Calculated properties

AgGaTe2 [I-42d] by HSE06+D3 -> K_HSE06 53 GPa, HSE06 shear modulus G 18 GPa, HSE06 Young's modulus 48 GPa, average sound velocity 1.922 km/s, G_min 10.6 GPa; vs measured: bulk modulus 41.21 GPa (powder)
Sc3Ni6Ge2 [Im-3m] by r2SCAN meta-GGA -> mass per unit volume 6.82 g/cm^3, E_hull (compound itself excluded from the hull) 20 meV per atom, cohesive energy Ec 4.94 eV atom⁻¹, density of states at the Fermi level 0.53 per eV per atom
CoFe2O4 [Imma] by r2SCAN+U -> maximum magnetic moment on an individual atom 3.96 Bohr magnetons, saturation magnetisation μ_0M_s 0.47 T, ferromagnetic stabilization energy relative to the lowest competing magnetic order -206 meV per magnetic atom; vs measured: CoFe2O4 (spinel, Fd-3m): saturation magnetisation 0.53 T (saturation)
Fe₂Be [I4/mcm], (1 1 1) slab by r2SCAN meta-GGA -> work function 4.3 eV